Simulation summary

We ran HISS on PtNi3Al4 (Im-3m) and found that its Poisson's ratio (Voigt–Reuss–Hill average) is 0.320, its polycrystalline longitudinal sound velocity is 5.966 km s⁻¹, its polycrystalline transverse sound velocity is 3.073 km s⁻¹ and its Debye characteristic temperature from elastic data is 442.4 K. Experimentally, C4Cl4S3 (P-1) has a volume of 21.18 Å³/atom (180 K, diffraction). When C4Cl4S3 (P-1) is calculated with rVV10, the V/N is 20.3 Å³/atom. When AlGaB4 (Immm) is calculated with HSE06 (remark: doubtful: it includes the strain energy of another functional's geometry), the heat of formation is 0.18 eV/atom. We ran BLYP+D3 on Cd3MgS2Te2 (Pmm2) (+1.6% biaxial strain parallel to (100)) (remark: doubtful) and found that its reciprocal of the direction-averaged inverse hole effective mass is 0.291 mₑ. When RbScGaF7 (Amm2) (+2.4% [001] uniaxial strain) is calculated with DD-r2SCANH, the calculated smallest direct gap is 10.16 eV. We ran PBEsol on Au2Sn2Te3 (Cmce) and found that its V/N is 27.2 Å³/atom. We ran PET-OMat-S (machine-learned potential) on Ir4Rh2NiAl7 (C2/m) and found that its softest optical mode frequency at q = 0 (negative if unstable) is 95.89 cm⁻¹. We ran PET-OMat-S (machine-learned potential) on AgCr4MnSe8 (F-43m) (-0.8% biaxial strain parallel to (001)) and found that its strain energy Es is 0.612 meV/atom and its mean in-plane stress σ∥ (positive = tensile) is -0.605 GPa.